Calculations on rhombohedral TaNb3N4 (space group R-3m, rhombohedral) (pressurized to 5 GPa) with PBEsol yield a volume of 10.4 Å³ per atom.

Calculations on monoclinic HfSSe (space group C2/m, monoclinic) (pressurized to 6 GPa) with PBE+D3(BJ) yield a volume of 20.5 Å³ per atom.

Calculations on hexagonal ZrCo6Ge6 (space group P6/mmm, hexagonal) with r2SCAN+rVV10 yield a volume of 12.8 Å³ per atom. In experiments on it, the volume is 13.32 Å³/atom (diffraction).

Calculations on α-cristobalite SiO2 (space group P41212, tetragonal) ([110] axis strained uniaxially by -1%) with PBE yield a volume of 15.2 Å³ per atom. When unstrained SiO2 (P41212) is measured, the volume is 14.27 Å³/atom (296 K, diffraction).

With SevenNet-0 (machine-learned potential), we obtain for cubic Li3In (space group Fm-3m, cubic) ([110] axis strained uniaxially by -1.5%) a volume of 18.5 Å³ per atom.

With PET-MAD-S 1.6 (machine-learned potential), we obtain for monoclinic Sn2Ge3 (space group Cm, monoclinic) (+2.25% (001) biaxial strain) a volume of 28.5 Å³ per atom.

Calculations on cubic LaPb3 (space group Pm-3m, cubic) with PBE+SOC yield a volume of 30.9 Å³ per atom. As measured, LaPb3 (Pm-3m) has a volume of 29.52 Å³/atom (diffraction).

Calculations on TaMo3As4 (space group P-6m2) (+1% uniaxial strain along [0001]) with PET-MAD-S 1.6 (machine-learned potential) yield a volume of 16.6 Å³ per atom.

With PET-OMat-S (machine-learned potential), we obtain for hexagonal RuCoNi2 (space group P-6m2, hexagonal) a volume of 11.8 Å³ per atom.

With PET-MAD-S 1.6 (machine-learned potential), we obtain for rhombohedral K6NbPSe8 (space group R3, rhombohedral) a volume of 31.9 Å³ per atom.

Calculations on rhombohedral Zr2MnCoSe2 (space group R3m, rhombohedral) (-3% (0001) biaxial strain) with MACE-MPA-0 (machine-learned potential) yield a volume of 16.9 Å³ per atom.

Calculations on Pb2HgS2Se (space group P3m1) with PBE yield a volume of 26.5 Å³ per atom.

With PBE, we obtain for tetragonal GeSn2N4 (space group I-42d, tetragonal) (pressurized to 4 GPa) a volume of 12.8 Å³ per atom.

With PBEsol, we obtain for KPb2Cl5 (space group I4/mcm) (at 3 GPa) a volume of 23.9 Å³ per atom. Measurements on KPb2Cl5 (P21/c) at ambient pressure find a volume of 27.44 Å³/atom (diffraction).

Calculations on RbV2O5 (space group Pmmn) with PBEsol yield a volume of 15.4 Å³ per atom.

Calculations on trigonal Al3NPAs (space group P3m1, trigonal) ([0001] axis strained uniaxially by -1.2%) with r2SCAN+D4 yield a volume of 17.3 Å³ per atom.

With MACE-MPA-0 (machine-learned potential), we obtain for orthorhombic FeCo3 (space group Pmm2, orthorhombic) a volume of 11.2 Å³ per atom.

Calculations on trigonal WMoSSe3 (space group P3m1, trigonal) ([11-20] axis strained uniaxially by +1.6%) with MACE-MPA-0+D3(BJ) (machine-learned potential) yield a volume of 19.9 Å³ per atom.

Calculations on monoclinic Sn4S4SeTe3 (space group Pm, monoclinic) with PBE+D3(BJ) yield a volume of 27.2 Å³ per atom.

With TPSS, we obtain for cubic Ti3Zn (space group Pm-3m, cubic) a volume of 15.6 Å³ per atom.

Calculations on chalcopyrite CuGaSe2 (-1.2% (001) biaxial strain) with PBEsol yield a volume of 21.5 Å³ per atom. In experiments on unstrained CuGaSe2 (I-42d), the volume is 21.76 Å³/atom (293 K, diffraction).

Calculations on cubic YTe (space group F-43m, cubic) with PET-OMAD-S (machine-learned potential) yield a volume of 38.7 Å³ per atom. As measured, YTe (Fm-3m) has a volume of 28.30 Å³/atom (diffraction).

With PBEsol, we obtain for orthorhombic V3CrO8 (space group Cmmm, orthorhombic) (+0.5% (001) biaxial strain) a volume of 9.6 Å³ per atom.

With PBEsol, we obtain for hexagonal Au2AlSn (space group P-6m2, hexagonal) a volume of 20.3 Å³ per atom.